formula & space group & case & method & remark & result & experimental value \\
\hline
LaO$_{8}$V$_{2}$Y(100) & I-4m2 & 10.9 Å thin film & DFT-PBEsol & - & ionization energy 7.11 eV & - \\
AsNi$_{2}$Sb(11-20) & P-6m2 & 9.4 Å thin film & MACE-MPA-0 (machine-learned potential) & - & surface energy γ 0.87 J/m² & - \\
In$_{2}$PSb & Cm & - & PET-MAD-S 1.6 (machine-learned potential) & - & formation energy per atom -0.27 eV per atom & - \\
Al$_{2}$CaSi$_{2}$ & P-3m1 & Ga$_{Al}$ center, dopant: Ga, 25% & PBE+D3 & - & electronic density of states near the Fermi level (within about 0.4 eV) 0.145 states/eV per atom & - \\
Be$_{3}$Na$_{2}$S$_{4}$ & P-6m2 & - & HSE06@PBE & - & calculated widest band gap in the vicinity of the Fermi level 3.439 eV; calculated highest occupied to lowest unoccupied eigenvalue gap 3.439 eV & - \\
HfS$_{2}$Se$_{2}$Sn & P3m1 & V$_{S}$[0] center (next to 3 Hf), relative to the pure elements, supercell of 24 atoms & MACE-MPA-0 (machine-learned potential) & doubtful: it includes the strain energy of another functional's geometry & formation energy E$_{f}$ 3.45 eV & - \\
Mg$_{5}$S$_{3}$Se$_{2}$(010) & Cm & 4.1 Å thin film & DFT-PBE & - & ionization energy 6.58 eV & - \\
Sr4HfZr3O12 & P4/m & - & DFT (LDA) & doubtful: it includes the strain energy of another functional's geometry & formation energy per atom -3.69 eV per atom & - \\
Mg4Cd4S4TeSe3 & Imm2 & - & DFT-PBEsol & - & calculated energy gap 1.19 eV & - \\
L10 AuPd(110) & P4/mmm & 12.0 Å thin film & DFT-PBEsol & doubtful & electronic density of states near the Fermi level (within about 0.2 eV) 0.710 states/eV per atom & - \\
CdSb$_{2}$Sn(11-20) & P3m1 & 9.2 Å thin film & DFT (LDA) & - & EA 4.53 eV & - \\
TiMo2ReS8 & Pmm2 & N substituting for S (next to 2 Mo and 1 Ti), 1 in 16 & optB88-vdW & - & electronic density of states near the Fermi level (within about 0.4 eV) 0.448 states/eV per atom & - \\
Ca2CuO3 & Immm & (001) surface, 12.0 Å film & MACE-MPA-0 (machine-learned potential) & - & surface energy γ 0.73 J/m² & - \\
S$_{3}$SeSn$_{2}$ & - & Zr$_{Sn}$ center (next to 5 S and 1 Se) in a sheet, site fraction 1/12 & DFT (r2SCAN) & - & EA 5.46 eV & - \\
marcasite-type RuSb2 & Pnnm & (100) surface, 9.0 Å film & revPBE & - & work function Φ 4.52 eV & - \\
WSeS & P3m1 & Ta substituting for W (next to 6 S), 1 in 12 & rev-vdW-DF2 & - & calculated widest band gap in the vicinity of the Fermi level 0.459 eV; calculated highest occupied to lowest unoccupied eigenvalue gap 0.000 eV & WSeS (R3m): optical gap = 1.84 eV (film, 1 layer, photoluminescence band centre) \\
Cd$_{3}$Se$_{2}$Te$_{2}$Zn & Amm2 & - & Stillinger-Weber (force field) & - & bulk modulus B$_{0}$ 52 GPa & - \\
MnCoP & Pnma & (010) surface, 6.8 Å film & DFT-PBEsol & - & electronic density of states near the Fermi level (within about 0.2 eV) 0.658 states/eV per atom; electron spin polarization in an energy window around E$_{F}$ -16.29 %; maximum spin magnetic moment on a single atom 3.172 μ_B & - \\
MnTa(100) & Cmmm & 11.1 Å thin film & DFT (r2SCAN) & - & magnetic moment 0.97 μB/atom & - \\
Hf$_{4}$N$_{5}$Ti(110) & I4/mmm & 4.5 Å thin film & DFT-PBEsol & - & electronic density of states near the Fermi level (within about 0.2 eV) 0.477 states/eV per atom & - \\
Ir2P & Fm-3m & - & DFT-PBE & - & formation energy per atom -0.40 eV per atom & - \\
MnFeTe2 & P-3m1 & - & DFT-PBE & doubtful & electronic density of states near the Fermi level (within about 0.2 eV) 0.461 states/eV per atom; electron spin polarization in an energy window around E$_{F}$ 39.11 % & - \\
O$_{2}$Si(100) & I4$_{1}$/amd & 3.5 Å thin film & DFT-PBEsol & - & calculated energy gap 4.91 eV & bulk O2Si (phase not stated): band gap = 8.8 eV \\
OsSe$_{2}$ & - & (001)-oriented slab, ~9 Å thick & DFT-PBE & - & ionization energy 4.74 eV & - \\
half-Heusler MnNiSb(110) & - & 6.2 Å thin film & PET-OMat-S (machine-learned potential) & - & surface energy γ 1.20 J/m² & - \\
Cd$_{3}$SeTe$_{2}$ & I-4m2 & - & PBE+D3(BJ) & doubtful: it includes the strain energy of another functional's geometry & formation energy per atom -0.40 eV per atom & - \\
zinc-blende AsGa & F-43m & - & PW91 & doubtful: the k-mesh, or the interpolation on it, may be too coarse & bulk modulus B$_{0}$ 61 GPa & bulk modulus = 76.9 GPa \\
Se$_{2}$Sn$_{3}$Te & P-3m1 & As$_{Te}$ center, site fraction 1/4 & DFT-PBE & - & calculated highest occupied to lowest unoccupied eigenvalue gap 0.000 eV & - \\
Si2P2S & Cmc21 & - & hybrid DFT (HSE06) & - & calculated energy gap 2.07 eV & - \\
Ge$_{9}$Si & R3m & V$_{Ge}$[0] center (site 1 of 9), 30-atom supercell, Si-rich conditions & DFT-PBE & doubtful: it includes the strain energy of another functional's geometry & formation energy E$_{f}$ 1.89 eV & - \\
Al5P2As3 & I-4m2 & (100) surface, 4.0 Å film & DFT (LDA) & doubtful: it includes the strain energy of another functional's geometry & surface energy γ 0.81 J/m² & - \\
Bi$_{2}$OS$_{2}$ & P4/nmm & 2D sheet, 2 ML & HSEsol & - & ionization energy 5.39 eV & - \\